DFT results

With r2SCAN meta-GGA, we obtain for Hf₂Si [I4/mcm] a near-Fermi-level density of states (DOS, window half-width ≈ 0.2 eV) of 0.362 states/eV per atom. With r2SCAN+rVV10, we obtain for wurtzite CdSe [P63mc] (-1% biaxial strain in the (0001) plane) an electron effective mass m* of 0.10 mₑ. As measured, unstrained CdSe (wurtzite, P63mc) has an electron mass of 0.13 m_e (300 K). With DFT (PBEsol), we obtain for MgSnN2 [R-3m] a volumetric mass density of 6.330 g/cm^3, a mean distance to the closest neighbouring atom of 2.226 angstrom, a lattice parameter along the a axis of 3.168 angstrom, a lattice parameter c of 15.48 angstrom and an average Sn-site bond length (6 nearest neighbors) of 2.214 angstrom. Calculations on AsLi₃ [Fm3̄m] with DFT (PBEsol) yield a K0 of 40 GPa. Calculations on AlCNTa [P3m1] with PET-MAD-S 1.6 (machine-learned potential) yield a formation enthalpy of -0.68 eV atom⁻¹. With PW91, we obtain for WRe [Pm-3m] an average volume per atom of 15.7 Å3/atom. Calculations on L11 CuPt (at 6 GPa) with DFT (PBEsol) yield a near-Fermi-level density of states (DOS, window half-width ≈ 0.2 eV) of 0.407 states/eV per atom and an avg. Fermi velocity vF of 7.642 10⁵ m/s. Calculations on rock-salt ClRb [Fm3̄m] with PBE0@PBE yield a calculated band-gap energy of 7.10 eV. In experiments on ClRb (Fm-3m), the band gap is 8.2 eV (rocksalt, 80 K, direct, Γ15(3/2)-Γ1 interband threshold, optical absorption). With DFT (PBE), we obtain for rock-salt OSr [Fm3̄m] a Hill shear modulus of 55.39 GPa, a polycrystalline Young's modulus (Hill) of 136.5 GPa, an elastic tensor component C11 of 160.8 GPa, an elastic tensor component C12 of 46.95 GPa and an elastic tensor component C44 of 54.39 GPa. Measurements on it find a shear modulus of 58.7 GPa, a Young's modulus of 143 GPa (cubic, polycrystal, 293 K), a C11 of 173 GPa (NaCl type, single crystal, 298 K), a C12 of 42.5 GPa (single crystal, 240 K) and a C44 of 55.6 GPa (rocksalt). With PET-OMat-S (machine-learned potential), we obtain for AlHSiSr [P3m1] (-0.75% equibiaxial strain in (0001)) an average volume per atom of 18.9 Å3/atom. Calculations on half-Heusler NiSbY with HSE06 hybrid DFT yield a calculated minimum direct energy gap of 1.636 eV. With MACE-MPA-0 (machine-learned potential), we obtain for MgPb₃S₄ [Pm3̄m] a formation enthalpy of -0.64 eV atom⁻¹. Calculations on 2H-S₂Sn (-1.6% equibiaxial strain in (0001)) with PBE+D3(BJ) yield an elastic tensor component C33 of 32.48 GPa, an elastic tensor component C44 of 9.98 GPa, a total energy per atom referenced to zero strain of 5.830 meV atom⁻¹, an average in-plane normal stress (+ tensile, − compressive) of -2.469 GPa and an isotropic Poisson ratio (VRH) of 0.248. As measured, unstrained S2Sn (2H (also labelled 1T), trigonal berndtite, P-3m1) has a C33 of 39 GPa (single crystal, 295 K, rho*v_L^2 from time-domain Brillouin scattering velocity). Calculations on zinc-blende InP [F-43m] (at 2 GPa) with DFT (PBEsol) yield a Hill shear modulus of 32.11 GPa, a polycrystalline Young's modulus (Hill) of 84.45 GPa, an elastic tensor component C11 of 103.1 GPa, an elastic tensor component C12 of 62.48 GPa and an elastic tensor component C44 of 43.68 GPa. As measured, InP (F-43m) at ambient pressure has a shear modulus of 34 GPa, a Young's modulus of 89 GPa, a C11 of 101.1 GPa (298 K) and a C12 of 56.1 GPa (298 K). As measured, InP (zincblende, F-43m) at ambient pressure has a C44 of 45.6 GPa (300 K). With r2SCAN meta-GGA, we obtain for alpha-Sn [Fd-3m] a lattice parameter along the a axis of 6.568 angstrom, a volumetric mass density of 5.566 g/cm^3, a mean distance to the closest neighbouring atom of 2.844 angstrom and a shortest interatomic distance involving Sn of 2.844 angstrom. Experimentally, Sn (Fd-3m) has a = 6.48 Å (α) and a density of 5.769 g/cm³ (gray, cubic, 298 K). With HSE06@PBE, we obtain for delta-AlLiO₂ a calculated minimum direct energy gap of 8.365 eV. Calculations on rock-salt ClLi [Fm3̄m] (+3.6% (001) biaxial strain, out-of-plane dimension fixed) with PET-OMat-S (machine-learned potential) yield a total energy per atom referenced to zero strain of 8.673 meV atom⁻¹ and an average in-plane normal stress (+ tensile, − compressive) of 2.029 GPa. Calculations on WTiC2 [Pmm2] with DFT (PBEsol) yield a calculated band-gap energy of 0.00 eV. With r2SCAN meta-GGA, we obtain for rock-salt TaC [Fm-3m] (remark: without LO-TO splitting) a highest phonon wavenumber at q = 0 (without LO–TO splitting) of 542 cm⁻¹. Calculations on AlBN₂ [P4̄m2] (+4.5% equibiaxial strain in (001)) with GW (G0W0 from PBE) yield a calculated minimum direct energy gap of 4.069 eV. Calculations on Mg₂N₂Sr [P3̄m1] (-0.8% equibiaxial strain in (0001)) with PET-OMAD-S (machine-learned potential) yield a total energy per atom referenced to zero strain of 1.259 meV atom⁻¹ and an average in-plane normal stress (+ tensile, − compressive) of -1.800 GPa. Calculations on B3 AlP with GFN1-xTB (tight binding) yield an average volume per atom of 21.5 Å3/atom. With DFT (PBEsol), we obtain for CNb₂ [P3̄m1] a resistivity ρ at 300 K of 34.7 μΩ cm. Experiment gives CNb2 (hcp, P63/mmc) a resistivity of 65 μΩ cm (298 K). With DFT (PBEsol), we obtain for GaN₂Y [P4̄m2] (-2% equibiaxial strain in (001)) a lattice parameter along the a axis of 3.389 angstrom, a lattice parameter c of 4.958 angstrom, a volumetric mass density of 5.441 g/cm^3, a mean distance to the closest neighbouring atom of 2.053 angstrom, a d_min(Ga–first shell) of 2.003 angstrom and a first-shell Ga bond distance (max.) of 2.003 angstrom. Calculations on AgCu₂Pt [I4̄m2] with MACE-MPA-0 (machine-learned potential) (remark: without LO-TO splitting) yield a highest phonon wavenumber at q = 0 (without LO–TO splitting) of 192 cm⁻¹. With DFT (PBEsol), we obtain for Ir₃V [Pm3̄m] a K0 of 355 GPa. Calculations on BeZnS2 [P3m1] with PET-MAD-S 1.6 (machine-learned potential) (remark: without LO-TO splitting) yield a highest phonon wavenumber at q = 0 (without LO–TO splitting) of 580 cm⁻¹. With HSE06 hybrid DFT, we obtain for CaMg2N2 [P-3m1] (-1.6% biaxial strain in the (0001) plane) a calculated band-gap energy of 3.42 eV. When unstrained CaMg2N2 (P-3m1) is measured, the band gap is 3.25 eV (powder, optical reflectance). With GW (G0W0 from PBEsol), we obtain for K2Te [Fm-3m] a calculated band-gap energy of 3.64 eV. With SCAN, we obtain for cooperite (PtS) a formation enthalpy of -0.59 eV atom⁻¹. Experiment gives it a formation enthalpy of -81.6 kJ/mol, or -0.423 eV/atom (cooperite). Calculations on delafossite CuInO₂ with DFT (PBEsol) (remark: without LO-TO splitting) yield a highest phonon wavenumber at q = 0 (without LO–TO splitting) of 655 cm⁻¹. Measurements on it find a highest zone-centre phonon of 678 cm⁻¹ (3-layer polytype, powder, Raman). With DFT (PBEsol), we obtain for zinc-blende OZn (-1% equibiaxial strain in (001)) an electron effective mass m* of 0.12 mₑ. Experiment gives unstrained OZn (P63mc) an electron mass of 0.24 m_e (298 K).